First-principles data

Formula & Space group & Case & Functional & Remark & Result & experiment \\
\hline
FeAcLiH$_6$ & P3m1 & uniaxial strain ε = -0.5% along [0001] & HSE06+BSE & - & binding energy E$_b$ of the lowest-energy direct exciton 0.655 eV & - \\
Zn$_3$BeMgSe$_5$ & Imm2 & - & r2SCAN & - & atomic volume 22 Å³ per atom & - \\
C$_{14}$H$_{22}$CuN$_4$ & P$\bar{1}$ & P = 1 GPa & PBEsol+DMFT & - & long-time d-shell moment in the paramagnet (maximum over sites) 0.561 Bohr magnetons; largest equal-time local magnetic moment of any d shell 0.789 Bohr magnetons & - \\
WTeO$_6$ & P2/m & - & PBE0@PBE & - & calculated band-gap energy 3.5 eV & - \\
Co4Pd5Ni & P2/m & - & PET-OMat-S (machine-learned potential) & - & G$_{Hill}$ 68.13 GPa; Young's modulus E in the Hill approximation 178.3 GPa; ν$_H$ 0.308; longitudinal wave speed c$_L$ in a polycrystal 4.880 km/s; speed of sound (shear waves, polycrystal) 2.568 km/s; elastic Debye temperature θ$_D$ 361.0 K & - \\
Ir$_2$MoMg & P4/mmm & - & PET-MAD-S 1.6 (machine-learned potential) & - & softest optical mode frequency at q = 0 (negative if unstable) 108.3 cm^-1 & - \\
C8H9NTe & P-1 & - & LDA & doubtful: it includes the strain energy of another functional's geometry & heat of formation 0.0 eV per atom & - \\
tantalum phosphide (TaP) & Fm$\bar{3}$m & - & PBEsol & - & calculated band-gap energy 0.0 eV & TaP (I41md): band gap 0 eV (metallic, no gap) \\
Nb$_2$CuLaO$_7$Br & P4/mmm & - & PET-OMat-S (machine-learned potential) & - & atomic volume 15 Å³ per atom & - \\
Rh$_2$ScYTe$_2$ & P$\bar{4}$m2 & - & SCAN+rVV10 & - & hole effective mass m$_h$* harmonically averaged over directions 0.160 m_0 & - \\
ordered SrMn$_2$Sn$_{0.5}$Si$_{1.5}$ & Amm2 & - & PBEsol & - & net magnetic moment μ 0.8 μB per atom & - \\
CsRbLa2O4 & P-6m2 & -2% uniaxial strain along [1-100] & LDA & - & atomic volume 19 Å³ per atom & - \\
GaSF & P3m1 & P = 1 GPa & r²SCAN+D3(BJ) & - & hole effective mass m$_h$* harmonically averaged over directions 1.776 m_0 & - \\
Ni$_3$CoPd$_2$Ir$_2$Si$_4$ & Fmm2 & under +2.25% shear between [010] and [100] & MGGAC & - & electronic density of states near the Fermi level (within about 0.4 eV) 0.482 states/eV per atom & - \\
ZrMnO$_3$ & R3c & under biaxial strain of -0.75% in the (0001) plane & PBEsol & - & atomic volume 12 Å³ per atom & - \\
Al$_3$NiGd$_3$Ge$_2$ & P$\bar{6}$2m & - & MACE-MPA-0 (machine-learned potential) & - & bulk modulus B 80 GPa & - \\